1. γ-InSe [#160]: PBE+D3(BJ) calculated widest gap near the Fermi level 0.331 eV, calculated gap between filled and empty levels 0.331 eV; vs experiment: band gap = 1.35 eV (at an unstated temperature, from exciton peaks in transmission)
2. TaSiC2 [#156], substitutional In on the Ta site, substituted fraction x = 1/9: SCAN (remark: doubtful: it includes the strain energy of another functional's geometry) substitution energy 1.1 eV
3. Cu3Al [#11], neutral vacant Cu site (next to 5 Al and 7 Cu), calculated in a cell of 32 atoms: PBEsol mean outward shift of the defect site's first shell of neighbours -0.024 Å, largest shift of a host atom 0.174 Å
4. Si6SnGe5 [P31m]: SevenNet-l3i5 (machine-learned potential) formation energy 0.1 eV/atom
5. CrSiTe3 [#148], sheet, 2 layers thick: r2SCAN+rVV10 net magnetic moment 0.6 μB/atom
6. MgZnHf4N6I2 [#139]: r²SCAN (remark: doubtful) density of states within about 0.4 eV of the Fermi level 0.188 states/eV per atom
7. CuAl7 [#166], (11-20) slab, slab thickness = 7.1 Å: PBE mean distance to the nearest neighbour 2.691 Å, distance between the film's outermost nuclei 5.618 Å, shortest distance between two atoms 2.494 Å
8. Nb2WMoS8 [Pmm2]: GFN1-xTB (tight binding) density of states within about 0.4 eV of the Fermi level 0.562 states/eV per atom
9. In2Ga3As5 [#5]: PET-OMat-S (machine-learned potential) shear modulus (Hill average) 30.92 GPa, Young's modulus (Hill average) 77.93 GPa, Poisson's ratio (Hill average) 0.260, Vickers hardness (empirical estimate) 4.669 GPa, longitudinal speed of sound in a polycrystal 4.286 km/s, transverse speed of sound in a polycrystal 2.440 km/s
10. TaNbC2 [#12], (010) slab, slab thickness = 7.9 Å: PBEsol mean distance to the nearest neighbour 2.138 Å, distance between the film's outermost nuclei 6.313 Å, shortest distance between two atoms 2.070 Å
11. InGaSSe, sheet: PBEsol (remark: doubtful) ionization energy 5.9 eV
12. Ta3Nb3AsP5 [#8]: PBEsol energy of mixing from TaNbP2 and TaNbAs2 in the Cm structure 5.334 meV/atom
13. SnGe2SeTe2 [#156], (11-20) slab, slab thickness = 6.3 Å: PBEsol electron affinity 4.3 eV
14. NbAs2 [#12], neutral Nb interstitial, calculated in a cell of 36 atoms: PBEsol calculated gap between filled and empty levels 0.000 eV
15. TiNiSi4 [#166], (11-20) slab, slab thickness = 7.3 Å: LDA (remark: doubtful: it includes the strain energy of another functional's geometry) surface energy 1.7 J/m2
16. YAlO3 [#167], (11-20) slab, slab thickness = 10.5 Å: PBE calculated smallest direct gap 4.131 eV